Calculated properties

[rVV10] rhombohedral GeBi2S2Te2 in R3m, rhombohedral, under 1.5 GPa: V/N = 28.0 Å³/atom
[MACE-MPA-0 (machine-learned potential)] hexagonal CrAl5 in P6322, hexagonal, (0001)-plane biaxial strain: +0.75%: V/N = 14.8 Å³/atom
[PET-MAD-S 1.6 (machine-learned potential)] rhombohedral Sc2AlBiO6 in R3, rhombohedral, (0001)-plane biaxial strain: -1%: V/N = 11.4 Å³/atom
[r²SCAN] monoclinic AlBNP in Cm, monoclinic, uniaxial strain ε = -0.5% along [001]: V/N = 12.0 Å³/atom
[PET-OMAD-S+D3(BJ) (machine-learned potential)] rhombohedral scandium orthoaluminate in R32, rhombohedral: V/N = 9.9 Å³/atom; vs measured: ScAlO3 (Pnma): volume 9.30 Å³/atom (293 K, diffraction)
[PET-MAD-S 1.6+D3(BJ) (machine-learned potential)] monoclinic BiSb3SeTe5 in Cm, monoclinic, (001)-plane biaxial strain: -1%: V/N = 32.1 Å³/atom
[optB88-vdW] tetragonal Al2PSb in P4/mmm, tetragonal, under 6 GPa: V/N = 19.6 Å³/atom
[WC] trigonal Cu2InGaO4 in P-3m1, trigonal: V/N = 12.5 Å³/atom
[GFN1-xTB (tight binding)] orthorhombic Ga4PAs3 in Fmm2, orthorhombic: V/N = 23.6 Å³/atom
[optB88-vdW] NbMo3 in Cmmm, +2% uniaxial strain along [010]: V/N = 16.4 Å³/atom
[r²SCAN] GaAlAs2 in P3m1: V/N = 22.8 Å³/atom
[PET-OMat-S (machine-learned potential)] cubic Fe3SnC in Pm-3m, cubic: V/N = 11.2 Å³/atom
[optB88-vdW] orthorhombic molybdic anhydride in Cmcm, orthorhombic: V/N = 12.8 Å³/atom; vs measured: MoO3 (Pnma): volume 12.69 Å³/atom (diffraction)
[GGA-PBE] ferroelectric lithium metaniobate in R3c, rhombohedral: V/N = 10.9 Å³/atom; vs measured: volume 10.63 Å³/atom (293 K, diffraction)
[LDA] trigonal Mo2SSe2Te in P3m1, trigonal, (0001)-plane biaxial strain: +0.5%: V/N = 20.2 Å³/atom
[WC] tetragonal GeBiSbSe4 in I-4m2, tetragonal: V/N = 26.4 Å³/atom
[r²SCAN] orthorhombic Ag5PdSn2 in Pmm2, orthorhombic: V/N = 18.3 Å³/atom
[GGA-PBEsol] PbAlGeH in P3m1: V/N = 18.3 Å³/atom
[MACE-MPA-0 (machine-learned potential)] In3AlO6 in R3: V/N = 11.9 Å³/atom
[GGA-PBEsol] LaLuAl2O6 in I-42m, +3% biaxial strain in the (001) plane: V/N = 10.8 Å³/atom
[GGA-PBE] hexagonal trilithium phosphide in P6/mmm, hexagonal: V/N = 19.7 Å³/atom; vs measured: Li3P (P63/mmc): volume 14.63 Å³/atom (167 K, diffraction)
[r²SCAN] D023 ZrAl3 in I4/mmm: V/N = 17.2 Å³/atom; vs measured: volume 17.28 Å³/atom (diffraction)
[GGA-PBEsol] Pb2HfTiO6 in I4/m, +1.6% biaxial strain in the (001) plane: V/N = 13.1 Å³/atom
[revPBE+D3] Cu2O in Pn-3m, -1.2% biaxial strain in the (111) plane: V/N = 13.3 Å³/atom; vs measured: unstrained Cu2O (Pn-3m): volume 12.97 Å³/atom (diffraction)
[GGA-PBE] α-ditantalum carbide: V/N = 13.9 Å³/atom; vs measured: volume 13.77 Å³/atom (293 K, diffraction)
[PET-MAD-S 1.6 (machine-learned potential)] orthorhombic Ga4AsSb3 in Amm2, orthorhombic: V/N = 27.4 Å³/atom
[GGA-PBEsol] tetragonal strontium metaplumbate in I4/mcm, tetragonal: V/N = 14.8 Å³/atom; vs measured: SrPbO3 (Pnma): volume 14.54 Å³/atom (diffraction)
[WC] trigonal AlBN2 in P3m1, trigonal: V/N = 8.2 Å³/atom
[GGA-PBE] monoclinic Ba2Sn2N3F3 in Cm, monoclinic: V/N = 17.3 Å³/atom
[LDA] Ni2AlAs in Pmn21, +0.8% biaxial strain in the (001) plane: V/N = 12.7 Å³/atom
[GGA-PBEsol] tetragonal Pb2ZrNbO6 in P4/mmm, tetragonal, under 5 GPa: V/N = 13.3 Å³/atom
[GGA-PBEsol] W5Ge4Si6 in Cm, -2% biaxial strain in the (001) plane: V/N = 13.5 Å³/atom